DFT results

At the r²SCAN level, MgBeGe₂P₄ in I-4, no. 82 shows a formation enthalpy of -0.32 eV per atom. At the HSE06 level, chalcopyrite ZnGeAs₂ (at 2 GPa) shows a volume per atom of 22.1 Å³ per atom. When ZnGeAs2 (I-42d) at ambient pressure is measured, the volume is 22.40 Å³/atom (diffraction). According to MN12-SX, antifluorite Mg2Ge in Fm-3m (+2% uniaxial strain along [001]) has a strong-absorption onset (α = 10 μm⁻¹) of 1.685 eV, a reflectivity at 589 nm of 52.12 %, an index of refraction at 589 nm of 5.818, an extinction coefficient at 589 nm of 1.457, an index of refraction at 193 nm of 0.455 and an extinction coefficient at 193 nm of 1.964. In the lab, unstrained Mg2Ge (Fm-3m) shows a refractive index of 3.73. According to r²SCAN, Sr4CrFeO6 in C2/m (+1.6% uniaxial strain along [001]) has a theoretical minimum direct energy gap of 0.712 eV. At the PBEsol level, Zn2TiO4 in P4322 shows a me* of 1.51 m0. According to r²SCAN+D3(BJ), CBr₂OS in P2₁/c, no. 14 has a formation enthalpy of -0.45 eV per atom. At the PBEsol level, Y3Ni4Ge4 in Immm shows a wavenumber of the lowest-lying optical phonon at the Brillouin zone centre (negative if imaginary) of 86.94 cm-1. According to r²SCAN, IrNi in Pm-3m, no. 221 has an elastic modulus C44 of 224.9 GPa and a ν_VRH of 0.385.